Simulation summary

crystal  space group  case  experiment  functional  remark  result
orthorhombic nickel germanide  -  -  -  vdW-DF-cx  -  density of states within about 0.4 eV of the Fermi level 0.316 states/eV per atom
CoTiSi  Pnma, no. 62  -  -  PET-OMat-S (machine-learned potential)  -  formation energy -0.8 eV/atom
PdRuFe4  Cmmm  1 + 1 superlattice  -  PBE  -  magnetic moment 1.9 μB/atom
InSbSe2Te  -  sheet  -  RPBE+D3  doubtful  electron affinity 4.9 eV
CoPd  P-6m2  -  CoPd (phase not stated): saturation moment per atom 1.16 μB  PBE  -  magnetic moment 1.1 μB/atom
ordered Sn$_{0.25}$Ge$_{0.75}$Te  Cm, no. 8  -  -  PBEsol  doubtful: the gap is so narrow that the bands may be inverted  hole mass (harmonic mean over directions) 0.066 m_e
TiHfCN  P3m1, no. 156  1/1 superlattice  -  RPBE  -  calculated band gap 0.0 eV
cadmium(II) oxide  Fm$\bar{3}$m, no. 225  -  -  LDA  doubtful: the average over energy may be far from the value at the Fermi level itself, and can even change the other way  density of states within about 0.4 eV of the Fermi level 0.046 states/eV per atom
Ba$_2$AsPBr$_2$  Pc, no. 7  4/4 superlattice  -  PBEsol  -  volume 32 Å³/atom
cubic perovskite caesium cadmium bromide  -  -  CsCdBr3 (P63/mmc): formation enthalpy -743 kJ/mol (powder, 298.1 K, solution calorimetry)  PET-MAD-S 1.6 (machine-learned potential)  -  formation energy -1.6 eV/atom
Tl$_2$AuAgO$_4$  P$\bar{6}$m2, no. 187  -  -  PBEsol  -  density 9.986 g/cm³; mean distance to the nearest neighbour 2.090 Å; lattice constant a 3.441 Å; lattice constant c 12.61 Å; mean distance from Tl to its 6 nearest neighbours 2.283 Å
GaS  -  sheet, two layers, parallel, S over S  -  PBE+D4  -  ionization potential 6.1 eV
Al$_2$CuS$_4$  -  two-dimensional (2D) nanosheet  -  PBEsol+D3(BJ)  -  density of states within about 0.2 eV of the Fermi level 0.355 states/eV per atom
titanium(IV) sulfide  -  two-dimensional (2D) nanosheet, parallel-stacked bilayer, S on top of Ti  -  vdW-DF-cx  -  work function 5.9 eV
ordered Si$_{0.5}$Ge$_{0.5}$  Pbcm, no. 57  2/2 superlattice  -  PBEsol  -  volume 21 Å³/atom
ordered NiSb$_{0.25}$P$_{0.25}$As$_{0.5}$  Pmm2, no. 25  2/2 superlattice  -  PBEsol  -  density of states within about 0.4 eV of the Fermi level 0.552 states/eV per atom